First-principles data

Pb2ZrTiO6 (Fm-3m) / SevenNet-l3i5 (machine-learned potential) / volume 13.6 Å³/atom
fluorite-type CoSi$_{2}$ (#225), +6.75% shear, axes [110] and [001] / MS2 / density of states within about 0.2 eV of the Fermi level 0.348 states/eV per atom / mean Fermi velocity 7.219 10⁵ m/s
monoclinic SnSiGe$_{2}$ (#8), ε$_{biax}$ = -1% in the (001) plane / WC / energy relative to the unstrained cell 1.855 meV/atom / mean in-plane stress, positive in tension -1.228 GPa
tetragonal CaSrTi$_{2}$O$_{6}$ (#123) / mBJ / calculated smallest direct gap 3.168 eV
hcp Ni (#194), magnetic ordering: ferromagnetic / PBEsol / magnetic moment 0.64 μB/atom [expt.: Ni (fcc, Fm-3m): saturation moment per atom 0.6 μB]
Tl12NFBr8 (P4/m) / PW91 / electron effective mass 0.37 m_e
rhombohedral KScO$_{2}$ (#166), ε$_{biax}$ = -0.8% in the (0001) plane / PBE / lattice constant a 3.222 Å / lattice constant c 18.53 Å / density 3.469 g/cm³ / mean distance to the nearest neighbour 2.302 Å / shortest distance from K to its first shell of neighbours 2.723 Å / longest distance from K to its first shell of neighbours 2.723 Å [expt.: unstrained KScO2 (α-NaFeO2 type, R-3m): a = 3.22, c = 18.3 Å (powder), density 3.46 g/cm³ (powder)]
tetragonal PbZnSe$_{2}$ (#140) / PBE / volume 24.2 Å³/atom
KLiNb2O6 (R32) / PBEsol / formation energy -2.55 eV/atom
Ge2SeTe, sheet, +1% biaxial strain in its plane / LDA / hole mass (harmonic mean over directions) 0.104 m_e / energy relative to the unstrained cell 1.918 meV/atom / mean in-plane stress, positive in tension 1.423 N/m
In2AlN3 (P3m1), +1% biaxial strain in the (0001) plane / AM05 / calculated smallest direct gap 0.363 eV
Bi2Te3-type In2Te3 (R-3m) / PBE+D3(BJ) / calculated band gap 0.00 eV [expt.: In2Te3 (sphalerite, high-temperature, F-43m): band gap 1.0 eV (298 K, approximate)]
GaBAs2 (R3m), at 6 GPa / HSE06@PBE / calculated band gap 0.80 eV
tetragonal NiCoSi$_{2}$ (#123) / r²SCAN / density of states within about 0.2 eV of the Fermi level 0.523 states/eV per atom / mean Fermi velocity 4.225 10⁵ m/s
half-Heusler TiPtGe (F-43m) / PET-MAD-S 1.6 (machine-learned potential) / lowest optical phonon at the zone centre (negative if imaginary) 207.0 cm⁻¹
monoclinic Hf$_{2}$CN (#12), under uniaxial strain of -3% in the [100] direction / PBE / density of states within about 0.4 eV of the Fermi level 0.203 states/eV per atom
rock-salt PbTe (#225), ε$_{biax}$ = +0.5% in the (001) plane / GFN1-xTB (tight binding) / energy relative to the unstrained cell 1.462 meV/atom / mean in-plane stress, positive in tension 1.491 GPa
MgGa2P2 (R-3m), on the lattice of MgGa2As2 / MACE-MPA-0 (machine-learned potential) / lowest optical phonon at the zone centre (negative if imaginary) 68.47 cm⁻¹
rhombohedral MgCdSnGeO$_{6}$ (#146) / GW (G0W0@PBE) / calculated smallest direct gap 3.245 eV
SnGeTe4 (Cmc21), +0.75% biaxial strain in the (010) plane / rev-vdW-DF2 / density of states within about 0.4 eV of the Fermi level 0.454 states/eV per atom
trigonal Mo$_{2}$Se$_{3}$Te (#156) / GW (G0W0@PBE) / calculated smallest direct gap 1.479 eV [expt.: Mo2Se3Te (alloy, P63/mmc): optical gap 1.42 eV (1 layer, photoluminescence peak)]
Pt4GeSi3 (Pm), +0.5% biaxial strain in the (001) plane / PBE / lattice constant a 5.738 Å / lattice constant b 3.669 Å / lattice constant c 6.019 Å / density 12.28 g/cm³ / mean distance to the nearest neighbour 2.448 Å / shortest distance from Pt to its first shell of neighbours 2.421 Å
VMoSi2 (Pmmm) / SCAN / formation energy -0.18 eV/atom
C15 CaAl$_{2}$ (#227), under an applied pressure of 1.5 GPa / r²SCAN / calculated band gap 0.00 eV
hexagonal SnO$_{2}$ (#180) / PBEsol / density 3.680 g/cm³ / mean distance to the nearest neighbour 1.934 Å / lattice constant a 5.980 Å / lattice constant c 6.588 Å / shortest distance from Sn to another atom 1.934 Å [expt.: SnO2 (cassiterite, tetragonal, P42/mnm): density 6.992 g/cm³ (X-ray)]
hexagonal LaFe$_{5}$ (#191) / PET-OMat-S (machine-learned potential) / elastic constant C44 52.13 GPa / Poisson's ratio (Hill average) 0.292 / longitudinal speed of sound in a polycrystal 4.467 km/s / transverse speed of sound in a polycrystal 2.421 km/s / elastic Debye temperature 323.1 K
C15 ZrFe2 (Fd-3m) / r²SCAN (remark: doubtful: it includes the strain energy of another functional's geometry) / formation energy -0.18 eV/atom [expt.: formation enthalpy -75 kJ/mol (give or take 0.021, at 298 K, from a review of thermodynamic studies)]
ErSi2 (P6/mmm), -2% biaxial strain in the (0001) plane / r²SCAN (remark: doubtful: the run may have ended in a false, metastable or unconverged electronic or spin state) / density of states within about 0.2 eV of the Fermi level 1.057 states/eV per atom / mean Fermi velocity 2.047 10⁵ m/s / spin polarisation near the Fermi level -59.10 % / largest spin moment on one atom 2.514 μB
trigonal SrMg$_{2}$CO (#156) / SevenNet-l3i5 (machine-learned potential) / formation energy -0.74 eV/atom
defect chalcopyrite HgGa$_{2}$Te$_{4}$ (#82) / GW (G0W0@PBE) / calculated band gap 1.39 eV
tetragonal CdSnO$_{2}$ (#129) / r2SCAN+rVV10 / electron effective mass 0.45 m_e
ZrVSe4 (Pc) / HSE06 / magnetic moment 0.17 μB/atom